In₂GaAlAs₄(010) surface in Cm, no. 8, 4.2 Å thick
functional: DFT-PBEsol
calculated minimum vertical band gap: 1.782 eV

FeCoNi2 in P4mm, (110) surface, 6.9 Å film
functional: DFT (LDA)
WF: 4.6 eV

WSTe in P-6m2, no. 187, N_S, 1 of 8 replaced
functional: rev-vdW-DF2
lattice parameter a: 3.315 Å
cell length c: 13.26 Å
doped-site bond distance d_avg, averaged over the 3 nearest neighbours: 2.050 Å
relative change in volume per atom: -1.695 %

PdPtPb₈ in C222, no. 21
functional: SevenNet-0 (machine-learned potential)
cell volume per atom: 29 Å³/atom

beta-GaAlO₃
functional: MS2
calculated energy band gap: 3.5 eV
measured: GaAlO3 (alloy, R-3c): band gap = 6.45 eV (film, XPS energy-loss onset)

SnSi₅ in I-4m2, no. 119, Si_Sn×, Si-rich environment, 30 atoms per supercell
functional: SevenNet-0 (machine-learned potential)
defect formation energy: 0.1 eV

IrCoAl₂(110) surface in Fm-3m, no. 225, 4.1 Å thick
functional: RPBE
WF: 4.7 eV

copper chromium disulfide(11-20) surface in R3m, no. 160, 3.5 Å thick
functional: SCAN
remark: doubtful: it includes the strain energy of another functional's geometry
surface energy σ: 0.7 J/m^2

CoPtSi₂(010) surface in Pmc2₁, no. 26, 5.9 Å thick
functional: PET-OMat-S (machine-learned potential)
surface energy σ: 1.9 J/m^2

Al3As2Sb in P3m1, (11-20) surface, 6.3 Å film
functional: DFT-PBE
surface energy σ: 0.6 J/m^2

BiSb in R3m, (11-20) surface, 13.3 Å film
functional: rSCAN
remark: doubtful: it includes the strain energy of another functional's geometry
surface energy σ: 0.3 J/m^2

CeCo₂Si₂ in I4/mmm, no. 139, V_Ce×, 25 atoms/cell
functional: DFT-PBE
DOS within ~0.4 eV of E_F: 1.092 states/eV per atom